DFT results

* CaPd2In7 in I4/mmm: DFT (r2SCAN) modulus of rigidity 30 GPa, E-modulus 78 GPa
* La5V3O7S6 in Pmmn: DFT (r2SCAN) (remark: the magnetic order is undecided) largest site-resolved magnetic moment 1.10 μB, saturation magnetisation μ_0M_s 0.13 T, modulus of the electron spin polarization P(E_F) 100 %, FM stabilisation energy against the most favourable competing order 0.0 meV per magnetic atom
* tetragonal nickel orthotitanate in P4322: DFT (r2SCAN) mass per unit volume 5.23 g/cm³, E_hull (compound itself excluded from the hull) 69 meV per atom, cohesive energy 5.65 eV/atom
* tetragonal AuCsSe2 in P4/mbm, neutral Se vacancy defect (VSe), Se-rich conditions: DFT (r2SCAN) defect formation energy 1.80 eV
* L10 CoPt in P4/mmm, (101) surface: RPBE (remark: on (101), next to Pt) RPBE activation energy for CH4 dissociation from the gas phase 1.35 eV, E_TS for CH4 dissociation in RPBE 1.35 eV
* monoclinic TaCuO3 in C2/m: hybrid DFT (HSE06) calculated direct gap E_g^dir 3.05 eV, calculated band gap with SOC 2.95 eV, mass per unit volume 6.87 g/cm³, E_hull (compound itself excluded from the hull) 8 meV per atom [experiment: TaCuO3 (R-3c): band gap = 2.23 eV (powder, diffuse reflectance)]
* tetragonal RuThSi3 (101) in I4mm: DFT (r2SCAN) surface energy per unit area 1.70 J/m2
* tetragonal CuNb in P4/nmm: r²SCAN+rVV10 calculated band gap 0.00 eV